Q: What does PBEsol give for La4PtZn2Pd [Pmm2]?
A: The volume per atom is 25.3 A^3/atom.

Task: estimate the r²SCAN result for YPdAl5 [P4/mmm] (-0.5% uniaxial strain along [100]).
Answer: volume per atom 18.1 A^3/atom

Q: What does PBEsol give for MoAl₂O₆ [P3̄1m]?
A: The volume per atom is 9.3 A^3/atom.

Task: estimate the PBEsol result for Sr₂Ge₃Se₈ [C2/m] (under an applied pressure of 2 GPa).
Answer: volume per atom 25.2 A^3/atom

Task: estimate the HSE06 result for MoNiF₆ [R3̄] (+1.2% uniaxial strain parallel to [0001]).
Answer: volume per atom 13.6 A^3/atom

Task: estimate the PBEsol result for Hf8In [I4/mmm].
Answer: volume per atom 21.5 A^3/atom

Task: estimate the PET-OMat-S (machine-learned potential) result for Cu₃Ni [Pmm2].
Answer: volume per atom 11.5 A^3/atom

Task: estimate the HISS result for Ba3Ag2Bi4 [C2/m].
Answer: volume per atom 35.8 A^3/atom

Task: estimate the rev-vdW-DF2 result for Sc₂S₂Se [R3̄m].
Answer: volume per atom 22.2 A^3/atom

Q: What does PBEsol give for VTi₃O₈ [Immm]?
A: The volume per atom is 10.2 A^3/atom.

Q: What does MACE-MPA-0 (machine-learned potential) give for Hf8NiPd [P4/mmm]?
A: The volume per atom is 20.2 A^3/atom.

Q: What does r²SCAN give for Al₂Mo₅C₃ [R3̄m]?
A: The volume per atom is 12.8 A^3/atom.

Task: estimate the HSE06 result for FeIrPdGa [F-43m].
Answer: volume per atom 14.0 A^3/atom

Task: estimate the r2SCAN+D3(BJ) result for TiZrHf₆O₂ [P4/mmm].
Answer: volume per atom 17.6 A^3/atom

Task: estimate the LDA result for AlInNSb [P3m1].
Answer: volume per atom 20.6 A^3/atom

Q: What does HSE06 give for W₂Zr₂N₃ [C2/m] (-1.6% uniaxial strain parallel to [100])?
A: The volume per atom is 12.1 A^3/atom.

Task: estimate the PBEsol result for AlCo₃W₂ [P4/mmm].
Answer: volume per atom 12.2 A^3/atom

Q: What does r²SCAN give for In₂Cu₄AgNi₅ [Cm]?
A: The volume per atom is 12.9 A^3/atom.

Task: estimate the PBEsol result for AgZrLaN [Cmcm] ((100) biaxial strain, ε = +1%).
Answer: volume per atom 19.1 A^3/atom

Q: What does WC give for Ge₂SnS₃ [P3̄m1]?
A: The volume per atom is 20.5 A^3/atom.

In the lab, unstrained Al (Fm-3m) shows a volume of 16.41 Å³/atom (diffraction).
Task: estimate the MS2 result for dhcp aluminum ((0001) biaxial strain, ε = +1.5%).
Answer: volume per atom 16.6 A^3/atom

Task: estimate the PET-OMat-S (machine-learned potential) result for HfSi₃C₄ [P4̄3m] (Imm2 ordering, 50% unlike pairs).
Answer: volume per atom 11.9 A^3/atom

Measurements on unstrained TaS2 (Fmm2) find a volume of 35.06 Å³/atom (diffraction).
Task: estimate the rev-vdW-DF2 result for 6R-TaS2 [R3m] (-4.5% biaxial strain in the (0001) plane).
Answer: volume per atom 17.6 A^3/atom

Task: estimate the r2SCAN+D3(BJ) result for NS2 [P42nm] (at 2 GPa).
Answer: volume per atom 17.5 A^3/atom